Computed values

Q: What does DFT-PBEsol give for the (101) surface plane of tetragonal La2Rh2Pd (space group P4/mbm, No. 127) (12.0 Å film) (remark: doubtful: the cells may differ in a second way, such as a distortion that only some of them made, so their differences needn't come from the stated change)?
A: The surface energy γ is 1.06 J/m^2.

Q: What does DFT-r2SCAN give for rhombohedral YMn3Al3GaO12 (space group R-3, No. 148) (remark: not the ground state)?
A: The heat of formation is -2.78 eV/atom.

Q: What does optB86b-vdW give for a bismuth substitutional on iridium in orthorhombic TaIrSi (space group Pnma, No. 62) (1 in 8) (remark: doubtful: it includes the strain energy of another functional's geometry)?
A: The energy of substitution is 6.71 eV.

Q: What does BEEF-vdW give for the (001) surface of FeCoNi3 (space group Cmcm) (6.9 Å film)?
A: The electron work function is 4.83 eV.

Q: What does r2SCAN+SOC give for tetragonal Ti2Bi (space group I4/mmm, No. 139)?
A: The atomic volume is 20.4 Å^3/atom.

When MgAg2Zn (Fm-3m) is measured, the volume is 16.78 Å³/atom (diffraction).
Q: What does PET-OMat-S (machine-learned potential) give for tetragonal MgAg2Zn (space group P4/mmm, No. 123)?
A: The atomic volume is 17.3 Å^3/atom.

Task: estimate the DFT (LDA) result for the (11-20) surface of RuIrPd (space group P3m1) (5.4 Å film) (remark: doubtful: it includes the strain energy of another functional's geometry).
Answer: surface energy γ 3.36 J/m^2

Q: What does DFT (LDA) give for the (100) surface plane of tetragonal MgAgCu2 (space group I4/mmm, No. 139) (3.8 Å film)?
A: The average DOS within approximately ±0.2 eV of the Fermi level is 0.398 states/eV per atom.

Task: estimate the DFT (LDA) result for a neutral germanium monovacancy (site 2 of 2) in orthorhombic Sn5Ge2Si3 (space group Imm2, No. 44) (30-atom cell, from the pure elements) (remark: doubtful: it includes the strain energy of another functional's geometry).
Answer: formation enthalpy 2.32 eV

Q: What does HSE06+BSE give for CaGa2P2O7 (space group R32)?
A: The binding energy E_bind of the lowest momentum-direct exciton is 0.823 eV, the lowest optically allowed excitonic transition energy is 4.150 eV and the n_BSE(589 nm) is 1.858.

Q: What does DFT-r2SCAN give for LiMn3S4F2 (space group P-3m1)?
A: The average DOS within approximately ±0.4 eV of the Fermi level is 0.274 states/eV per atom, the spin polarisation in the vicinity of the Fermi level is 81.61 % and the highest spin magnetic moment among all atomic sites is 4.168 μ_B.

Task: estimate the DFT-r2SCAN result for the (10-11) surface plane of hexagonal AlB2 (space group P6/mmm, No. 191) (6.1 Å film).
Answer: surface energy γ 1.73 J/m^2

Q: What does DFT-PBEsol give for the (11-20) surface of FeCo2Ni (space group R3m) (4.9 Å film)?
A: The net spin moment is 1.73 μB per atom.

Q: What does DFT (LDA) give for the (111) surface plane of L12 UAl3 (4.9 Å film) (remark: not the ground state)?
A: The electron work function is 3.85 eV.

Task: estimate the r2SCAN+SOC result for an aluminum substitutional on zinc (site 2 of 4) in trigonal CdHg3Zn4S8 (space group P3m1, No. 156) (1 in 12) (remark: doubtful: it includes the strain energy of another functional's geometry).
Answer: energy of substitution 0.48 eV

Q: What does DFT-r2SCAN give for the (100) surface of Sc3PdGe3 (space group C2/m) (9.5 Å film)?
A: The electron work function is 3.71 eV.

Q: What does PBEsol+DMFT give for Mo substituting for Ti in tetragonal SrTiO3 (space group I4/mcm) (1 in 8)?
A: The largest paramagnetic-state d-shell local moment at long times is 1.503 μ_B and the largest instantaneous d-shell magnetic moment is 2.011 μ_B.

Q: What does DFT (LDA) give for Ba4MnCuSi6 (space group Fmm2) (remark: not the ground state; doubtful: it includes the strain energy of another functional's geometry)?
A: The formation energy referenced to the Fmmm phases of Ba2CuSi3 and Ba2MnSi3 is 6.126 meV per atom.

Task: estimate the DFT-HSE06 result for a gallium substitutional on iron in beta-FeSO4 (1 in 8) (remark: doubtful).
Answer: theoretical largest gap near E_F 2.524 eV

Task: estimate the DFT-PBEsol result for orthorhombic Mg6Pd5Sn (space group Immm, No. 71).
Answer: atomic volume 16.5 Å^3/atom

Task: estimate the DFT-HSE06 result for normal spinel NiAl2O4.
Answer: highest spin magnetic moment among all atomic sites 1.751 μ_B

Q: What does MS2 give for an oxygen substitutional on boron in AlB2-type TaB2 (space group P6/mmm, No. 191) (1 in 16) (remark: doubtful: it includes the strain energy of another functional's geometry)?
A: The energy of substitution is 0.85 eV.

Task: estimate the DFT-HSE06 result for monoclinic Pt10GeSi4 (space group C2/m, No. 12).
Answer: average DOS within approximately ±0.4 eV of the Fermi level 0.201 states/eV per atom

Task: estimate the HSEsol result for the (10-10) surface plane of trigonal CdCo2F6 (space group P-31m, No. 162) (9.0 Å film).
Answer: theoretical bandgap energy 3.75 eV

Q: What does optB86b-vdW give for a (110) slab of IrNiCuAl (about 8 Å thick)?
A: The average DOS within approximately ±0.2 eV of the Fermi level is 0.693 states/eV per atom.

Q: What does DFT-HSE06 give for the (111) surface plane of cubic Ni8N (space group Fm-3m, No. 225) (16.4 Å film) (remark: doubtful: the cells may be in different spin or electronic states, so their differences needn't come from the stated change)?
A: The electron work function is 4.67 eV.

Task: estimate the r2SCAN+D3(BJ)-ATM result for Ga substituting for Al (5-fold site) in Ca2Pt4Al3Si (space group P-4m2) (1 in 12).
Answer: average DOS within approximately ±0.4 eV of the Fermi level 0.440 states/eV per atom

Q: What does PET-OMat-S (machine-learned potential) give for CoNiPt2 (space group P4/mmm)?
A: The formation energy referenced to the P4/mmm phases of CoPt and NiPt is 5.069 meV per atom.

Task: estimate the DFT-PBEsol result for orthorhombic Pt2B (space group Pnnm, No. 58).
Answer: heat of formation -0.25 eV/atom

Task: estimate the DFT-PBEsol result for the (110) surface of VNi2Al (space group P4/mmm) (9.3 Å film).
Answer: surface energy γ 2.22 J/m^2

Q: What does DFT-r2SCAN give for a neutral Pt-on-Sn antisite in Pt7Sn (space group Fm-3m) (32-atom cell)?
A: The average outward relaxation of the first-neighbor shell around the defect is -0.005 Å and the maximum host-atom displacement is 0.005 Å.

Task: estimate the WC result for monoclinic Ag2Al2SeS3 (space group C2, No. 5).
Answer: electron effective mass m* 0.19 mₑ